| Formula | Space group | Case | measured | Functional | Remark | Result |
|---|---|---|---|---|---|---|
| cubic NbMo | Fd-3m | - | - | HSE06 | - | electronic density of states near the Fermi level (within about 0.2 eV) 0.558 states/eV per atom; mean Fermi speed 8.592 10⁵ m/s |
| (010)-oriented monoclinic WAs2 surface | C2/m | 4.9 Å film | - | r2SCAN | - | γ_surf 1.48 J m⁻² |
| orthorhombic Ir2Si | Pnma | - | - | LDA | - | electronic density of states near the Fermi level (within about 0.4 eV) 0.499 states/eV per atom |
| Ag2TlAlS4 | I-4 | - | - | OFR2 | - | electron effective mass 0.12 m_e |
| monoclinic InGeS3 | C2/m | 2D sheet, 2 layers | - | HISS | - | calculated bandgap 1.93 eV |
| rhombohedral TiZrCN | R3m | neutral vacancy on the C sublattice (V_C), 28-atom cell | - | TASK | - | electronic density of states near the Fermi level (within about 0.4 eV) 0.289 states/eV per atom |
| monoclinic Ga6Al4As3NP6 | C2 | - | - | HSE06 | - | calculated bandgap 1.81 eV |
| triclinic Ca2Ru3O8 | P1 | Ir substitutional on Ru (Ir_Ru) (site 2 of 3), 1 in 6 | - | r2SCAN | doubtful | energy of substitution 0.95 eV |
| monoclinic La2Pt8P | Cm | neutral La on the Pt site (La_Pt) (site 2 of 5), 33-atom cell | - | HSE12 | - | electronic density of states near the Fermi level (within about 0.4 eV) 0.361 states/eV per atom |
| α-SrGeP2O8 | - | - | - | HSE06 | - | calculated maximum bandgap in the neighbourhood of the Fermi energy 6.525 eV; calculated electronic gap between occupied and empty levels 6.525 eV |
| (010)-oriented monoclinic CdZn4Te5 surface | Cm | 4.3 Å film | - | HSE06 | - | calculated smallest direct gap 3.107 eV |
| tetragonal Y8Ge5Te | I-4 | Ni substitutional on Ge (Ni_Ge) (site 1 of 2), 1 in 10 | - | r2SCAN | - | electronic density of states near the Fermi level (within about 0.4 eV) 0.567 states/eV per atom |
| tetragonal Fe2PtNi | I4/mmm | - | - | BEEF-vdW | - | net magnetization 1.64 Bohr magnetons per atom |
| Ca3YAu4 | Im-3m | Na substituting for Ca, 1 in 12 | - | HSE06 | - | energy of substitution 0.98 eV |
| monoclinic Ca2ScCu9 | C2/m | - | - | PBEsol | - | Debye temperature (elastic) 340.0 K |
| tetragonal RbK2OsO4 | I-4m2 | - | - | r²SCAN+rVV10 | - | net magnetization 0.12 Bohr magnetons per atom |
| (001)-oriented monoclinic Ti2Fe3Pt4 surface | C2/m | 7.7 Å film | - | PBEsol+SOC | - | electronic density of states near the Fermi level (within about 0.2 eV) 0.934 states/eV per atom; largest single-site spin moment (m_max) 2.943 μ_B; maximum magnitude of the site-projected orbital moment 0.083 μ_B |
| tetragonal LaY4Al5 | P4/mmm | neutral vacancy on the Y sublattice (V_Y) (site 1 of 2), 40-atom cell, from the pure elements | - | PBEsol | - | ΔEf 1.71 eV |
| monoclinic SO3 | P2_1/c | Si substitutional on S (Si_S), 1 in 8 | - | DD-PBE0 | - | calculated electronic gap between occupied and empty levels 6.249 eV; total magnetic moment per cell 2 μ_B; largest single-site spin moment (m_max) 0.767 μ_B |
| orthorhombic Sr2SnO4 | Cmce | K substitutional on Sr (K_Sr), 1 in 8 | undoped Sr2SnO4 (Cmce): optical gap = 4.6 eV (roughly, at an unstated temperature, by optical absorption) | HSE06 | - | calculated maximum bandgap in the neighbourhood of the Fermi energy 2.701 eV; calculated electronic gap between occupied and empty levels 1.710 eV; total magnetic moment per cell 1 μ_B; largest single-site spin moment (m_max) 0.646 μ_B |
| epsilon-TaN | P-62m | Cr substitutional on Ta (Cr_Ta) (6-fold site), 5.56% Cr | - | PBEsol | doubtful: this method may have relaxed the cell to another structure than the given one | electronic density of states near the Fermi level (within about 0.4 eV) 0.225 states/eV per atom; near-EF spin polarization 47.55 %; total magnetic moment per cell 1.436 μ_B; largest single-site spin moment (m_max) 1.454 μ_B |
| L12 VRh3 | - | Cr substitutional on vanadium (Cr_V), 1 in 8 | - | PBEsol | - | electronic density of states near the Fermi level (within about 0.4 eV) 0.801 states/eV per atom; near-EF spin polarization 10.63 %; largest single-site spin moment (m_max) 1.414 μ_B |
| (100)-oriented tetragonal LaCu2P2 surface | P4/nmm | 8.4 Å film | - | vdW-DF2 | - | electronic density of states near the Fermi level (within about 0.2 eV) 0.231 states/eV per atom |
| tetragonal LaPtRhGe2 | P4/nmm | - | - | PBEsol | - | minimum optical phonon frequency ω_min at the Γ point (imaginary modes negative) 68.13 cm⁻¹ |
| α-PbO2-type MgF2 | - | Ag substitutional on Mg (Ag_Mg), 1 in 8 | - | r2SCAN | - | energy of substitution 8.30 eV |
| (100)-oriented tetragonal LaRhSn3 surface | I4mm | 9.5 Å film | - | HSE06 | - | WF 4.18 eV |
| Lu2SnGeO7 | Imma | - | - | MACE-MPA-0 (machine-learned potential) | - | E_f -2.78 eV atom⁻¹ |
| monoclinic SbAsSe4 | Cm | - | - | rev-vdW-DF2 | - | harmonic average of the effective mass of holes over crystal directions 0.185 m_e; ΔE_mix vs. C2/m AsSe2 and C2/m SbSe2 8.692 meV/atom |
| (101)-oriented tetragonal Ba2Zn surface | I4/mcm | 11.0 Å film | - | r2SCAN | - | electronic density of states near the Fermi level (within about 0.2 eV) 1.415 states/eV per atom |
| (11-20)-oriented rhombohedral Ag2Cu4Al surface | R3m | 6.8 Å film | - | mBEEF | doubtful | electronic density of states near the Fermi level (within about 0.2 eV) 0.182 states/eV per atom |
| Ga2Al5P7 | R3m | Se substituting for P (site 5 of 7), 1 in 21 | - | PBEsol | doubtful | total magnetic moment per cell 0.291 μ_B; largest single-site spin moment (m_max) 0.007 μ_B |
| rhombohedral Sb2Se2Te | R3m | Ga substitutional on Sb (Ga_Sb) (next to 6 Se), 1 in 14 | - | rVV10 | - | calculated maximum bandgap in the neighbourhood of the Fermi energy 0.239 eV; calculated electronic gap between occupied and empty levels 0.239 eV |